Computed values

We ran mBJ on N substituting for O (next to 3 Ga) in GaAlO3 (Cm) (16.7% N) and found that its net spin magnetization integrated over the cell is 1 μ_B and its largest single-site spin moment (m$_{max}$) is 0.600 μ_B.
Experimentally, WO3 (P4/ncc) has a = 5.288, c = 7.863 Å (diffraction). Experimentally, WO3 (P21/c) has a density of 7.16 g/cm³. We ran DFT-PBEsol on tetragonal WO3 (P4/ncc) and found that its lattice constant a is 5.237 Å, its c is 7.851 Å, its theoretical density is 7.151 g/cm^3, its mean nearest-neighbour (NN) spacing is 1.824 Å and its shortest interatomic distance d$_{min}$ is 1.753 Å.
We ran PET-MAD-S 1.6 (machine-learned potential) on W$_2$MoSi$_3$Ge$_3$ (C2) and found that its modulus of rigidity (Hill average) is 134.2 GPa, its polycrystalline Young's modulus (Hill) is 322.4 GPa, its maximum phonon frequency at Γ (simulation cell) is 365.8 cm^-1 and its enthalpy of mixing ΔH$_{mix}$ from the C222 end members W$_2$MoSi$_6$ and W$_2$MoGe$_6$ is 31.81 meV/atom.
We ran r²SCAN+rVV10 on an ultrathin sheet of Hf$_2$PSe$_2$Cl and found that its calculated band gap is 0.21 eV.
When an ultrathin sheet of WMoTe$_4$ (Cm) (3 layers) is calculated with HSE06@PBE (remark: doubtful), the ionization energy is 4.77 eV.
We ran HSE06@PBE on Zn2PI (R3m) and found that its calculated band gap is 1.81 eV.
We ran DFT-PBE on Lu$_2$ScTaO$_7$ (Ama2) and found that its harmonic mean of the directional hole effective masses is 1.713 m_0.
When a neutral vacancy on the K sublattice in CsK$_3$Cl$_4$ (Pm$\bar{3}$m) (32-atom cell, from the pure elements) is calculated with DFT-PBE, the defect formation energy is 4.83 eV.
In the lab, InP (F-43m) shows a surface energy of 0.86 J/m² (single crystal, (110) face, indentation bend fracture). We ran PET-OMat-S (machine-learned potential) on the (10$\bar{1}$0) surface plane of WZ InP (14.6 Å film) and found that its E$_{surf}$ is 0.51 J m⁻².
We ran PBE+D3(BJ) on an ultrathin sheet of GaTe (R3m) (2 layers) (remark: doubtful) and found that its EA is 4.00 eV.
When a P dopant on a Se site in MgZn$_2$S$_2$Se (P3m1) (under +1.5% of biaxial strain in the (0001) plane (on the ordered crystal's own axes), 1 in 4) is calculated with RPBE, the substitution energy is 1.88 eV.
We ran DFT (LDA) on Cu$_3$ZrZn$_2$ (P$\bar{3}$m1) and found that its average DOS within approximately ±0.4 eV of the Fermi level is 0.540 states/eV per atom.